compound, symmetry, case, method, remark, theoretical band gap [eV], experimental value
AlGaInN3, "P3m1, #156", -, GLLB-SC, -, 1.7, -
ordered Hg0.5Zn0.5Se0.5Te0.5, "R3m, #160", uniaxially strained by -3% along [0001], PBE+D3(BJ), -, 0.0, -
Pt3RbCsS4, "Cmcm, #63", -, r2SCAN, -, 1.7, -
ordered Hf0.5Zr0.5Se5, -, 2D slab, PBEsol, -, 0.0, -
NiPtFe2, "Pmmm, #47", "+1.6% (010) biaxial strain, out-of-plane dimension fixed", WC, -, 0.0, -
brucite MgH2O2, "P-3m1, #164", [0001]–[1-100] shear strain: +6.75%, HSE06@PBE, -, 6.3, -
hafnium silicate (HfSiO4), "P21/c, #14", -, HSE06@PBE, -, 5.0, HfSiO4 (amorphous): band gap = 6.0 eV
tetragonal PTO, "P4mm, #99", -3.6% (110) biaxial strain, vdW-DF-cx, -, 1.7, -
alpha-quartz silica, -, at 4.5 GPa, PBE, -, 6.3, "SiO2 (quartz, P3121) at ambient pressure: band gap = 9.0 eV (approximate)"
Al2FeRu, "P4/mmm, #123", -, PBEsol, -, 0.0, -
Y2GeSiO7, "Cm, #8", "+1% (010) biaxial strain, out-of-plane dimension fixed", r2SCAN, -, 4.9, -
GaAlInScO6, "R3, #146", -2.25% (0001) biaxial strain, HSE06, -, 5.0, -
hafnium carbide (HfC), "P63mc, #186", "-1.5% (0001) biaxial strain, out-of-plane dimension fixed", PBE0@PBE, -, 2.1, -
ordered In0.5Ga0.5S0.5Se0.5, "P-3m1, #164", -, GW (G0W0 from PBE), -, 1.4, -
GeSc2Se2Te2, Imm2, -, PBEsol, -, 0.2, -
ordered Ba0.5Ca0.5FCl, "R-3m, #166", -, HSE06@PBE, -, 5.3, -
wurtzite zinc selenide, "P63mc, #186", +1% (0001) biaxial strain, HSE06@PBE, -, 2.4, "unstrained ZnSe (wurtzite, P63mc): band gap = 2.8 eV"
cubic perovskite barium zirconate, -, +0.75% (001) biaxial strain, rSCAN, -, 3.8, "unstrained BaZrO3 (cubic perovskite, Pm-3m): band gap = 5.3 eV"
Sc3BN4, Pm, at 3 GPa, HSE06, -, 1.7, -
InAlS3, R3c, -2% biaxial strain in the (0001) plane, optB86b-vdW, -, 1.8, -
ordered Ca0.5Ba0.5SnO3, "P4/mmm, #123", -, HSE06@PBE, -, 3.0, -
CdZnSSe, P3m1, -, HSE06@PBE, -, 1.5, "Cd0.5Zn0.5S0.5Se0.5 (wurtzite, P63mc): band gap = 2.43 eV (film, 300 K, optical transmission)"
ordered In0.5Ga0.5As0.5P0.5, "Pmm2, #25", -, PBE, doubtful: the gap is so narrow that the bands may be crossed or inverted, 0.1, -
ordered In0.5Al0.5N, "P3m1, #156", uniaxially strained by +3% along [0001], r2SCAN, -, 0.8, "In0.5Al0.5N (alloy, wurtzite, P63mc): optical gap = 2.56 eV (film, sputtered on sapphire, degenerate n-type 10^20-10^21 cm-3, Burstein-Moss shifted)"
VHfBa2S6, "P-3m1, #164", -, PBEsol, -, 0.0, -
GaIn2BiSe6, "R3, #146", [11-20]–[0001] shear strain: +3.6%, PBE0@PBE, -, 1.7, -
ordered Sn0.5Si0.5O2, "Cmmm, #65", "uniaxial [100] strain of +1%, laterally clamped", HSE06@PBE, -, 3.5, -
Si2CGe, "Pm, #6", -, SCAN, -, 0.0, -
Bi2Pd3S2, "R-3m, #166", [0001]–[1-100] shear strain: +3.6%, PBE, -, 0.0, -
Sn3La2SrO9, "P-3m1, #164", -, r2SCAN, -, 0.0, -
double perovskite BYNO, -, fixed Ba2ScNbO6 cell, GW (G0W0 from PBE), -, 4.6, "unstrained Ba2YNbO6 (Fm-3m): band gap = 3.8 eV (powder, diffuse reflectance)"
lead(II) oxide (PbO), -, "2D slab, uniaxial ΔL/L0 = -1.2% along the in-plane direction orthogonal to a shortest lattice vector", HSE03, -, 3.5, -